{"formula": "tetragonal Hf₂Ta₃Nb₂C₇", "sg": "I4mm", "case": "N_C (site 6 of 7), 14.3% N-doped", "xc": "TM", "density of states within about 0.4 eV of the Fermi level [states/eV per atom]": 0.300}
{"formula": "tetragonal BaAu₂SnSb", "sg": "I-4m2", "case": "(100) face, 9.4 Å thick film", "xc": "MGGAC", "work function [eV]": 3.76}
{"formula": "cubic SmN (samarium(III) nitride)", "sg": "Fm-3m", "lab value": "ordered moment 0.035 μB (for Sm)", "xc": "DFT-HSE06", "remark": "doubtful: the run may have ended in a false, metastable or unconverged electronic or spin state", "density of states within about 0.4 eV of the Fermi level [states/eV per atom]": 1.026, "spin polarisation near the Fermi level [%]": 100, "largest spin moment on one atom [μB]": 5.260}
{"formula": "hexagonal Mn (elemental manganese)", "sg": "P6/mmm", "xc": "DFT (LDA)", "density of states within about 0.4 eV of the Fermi level [states/eV per atom]": 1.132}